First-principles data

Q: What does DFT (LDA) give for CrSCl [P3m1, #156] (at 6 GPa)?
A: The net moment is 1.0 μB per atom.

Task: estimate the rVV10 result for C$_8$O$_4$Se$_2$ [Pnnm, #58] (at 1 GPa).
Answer: volume 14 Å³ per atom
As measured, C8O4Se2 (Pnnm) at ambient pressure has a volume of 15.39 Å³/atom (diffraction).

Task: estimate the optB86b-vdW result for CsSnTe2 [I4/mcm].
Answer: theoretical band gap 0.0 eV

Task: estimate the MGGAC result for Hf$_3$Zr$_3$GaBi$_2$ [P$\bar{6}$2m, #189].
Answer: theoretical band gap 0.0 eV

Task: estimate the DFT-PBEsol result for AlAu5P [P4/mmm].
Answer: bulk modulus 139 GPa

Q: What does DFT-r2SCAN give for MgCdTe2 [Amm2]?
A: The volume is 35 Å³ per atom.

Task: estimate the DFT-PBEsol result for LiNaBi2S4 [P2/m] (on the lattice of LiNaBi2Se4).
Answer: shear modulus (Hill average) 16.14 GPa, Young's modulus (Hill average) 39.81 GPa, Poisson's ratio (Hill average) 0.234, longitudinal speed of sound in a polycrystal 3.114 km/s and transverse speed of sound in a polycrystal 1.836 km/s

Task: estimate the DFT-HSE06 result for Hf$_5$Ru$_3$ [P4/mmm, #123] (on the lattice of Ti5Ru3).
Answer: theoretical band gap 0.0 eV

Task: estimate the DFT-HSE06 result for CuPt$_2$AgAl$_4$ [Pmmm, #47].
Answer: theoretical band gap 0.0 eV

Task: estimate the PBEsol+DMFT result for Mn2Pd5Si [Pbam] (on the lattice of Mn2Ni5Si).
Answer: largest lasting moment of a d shell in the paramagnet 3.694 μB and largest instantaneous moment of a d shell 3.812 μB

Task: estimate the r2SCAN+D3(BJ) result for Sn5SSe5Te4 [P3m1] (+1% biaxial strain in the (0001) plane).
Answer: volume 29 Å³ per atom

Q: What does DFT-r2SCAN give for Ag$_2$HgSiSTe$_3$ [Cm, #8]?
A: The lowest optical phonon at the zone centre (negative if imaginary) is 22.94 cm⁻¹.